DFT results

AlTi2ScO6 (space group R3, No. 146) by DFT (PBEsol) -> magnetic moment 0.2 Bohr magnetons per atom
Fe7Co (space group R-3m) by HSE06 hybrid DFT -> magnetic moment 2.7 Bohr magnetons per atom
BiUTe (space group P4/nmm, No. 129), (001) plane strained biaxially by +3% by PBEsol+SOC -> magnetic moment 0.7 Bohr magnetons per atom; vs experiment: unstrained BiUTe (P4/nmm): saturation moment per atom = 0.7333 μB (single crystal, along c, 2 K, VSM magnetisation against field)
Co13Ti3 (space group P-6m2, No. 187) by r2SCAN meta-GGA (remark: doubtful) -> magnetic moment 1.0 Bohr magnetons per atom
Pd2Cr (space group P21/m, No. 11) by rMS-RPBEl -> magnetic moment 0.0 Bohr magnetons per atom
Al2Pt4MnV (space group P4mm, No. 99) by r2SCAN meta-GGA -> magnetic moment 0.0 Bohr magnetons per atom
Mn3NiAl4 (space group C2/m) by r2SCAN meta-GGA -> magnetic moment 1.2 Bohr magnetons per atom
Co5FeGe3 (space group P63/mcm, No. 193) by DFT (PBEsol) -> magnetic moment 0.5 Bohr magnetons per atom
Fe4Pt4Ni (space group I4/mmm), at 16 GPa by r2SCAN-L -> magnetic moment 1.5 Bohr magnetons per atom
Sr2ZrRuO6 (space group Fm-3m) by LDA+U -> magnetic moment 0.2 Bohr magnetons per atom
MnPd (space group P4/mmm), +1.5% uniaxial strain along [001], other dimensions held by optB86b-vdW -> magnetic moment 0.0 Bohr magnetons per atom
TiGaCr3Se8 (space group R3m, No. 160), parallel spin alignment by AM05 -> magnetic moment 0.7 Bohr magnetons per atom
FeMgLiO3 (space group Imm2, No. 44), under uniaxial strain of -0.75% in the [001] direction by DFT (PBEsol) (remark: doubtful: it relaxed to a cell whose proportions differ from the given one's by over 8%) -> magnetic moment 0.0 Bohr magnetons per atom
Co8Nb3Ti (space group P3m1, No. 156) by WC -> magnetic moment 0.2 Bohr magnetons per atom
La2FeCoO6 (space group R-3), -2.25% uniaxial strain along [0001] by DFT (PBEsol) -> magnetic moment 0.5 Bohr magnetons per atom
NiCo3Pt (space group R3m, No. 160) by HSE06 hybrid DFT (remark: doubtful: the cell isn't fully relaxed) -> magnetic moment 1.4 Bohr magnetons per atom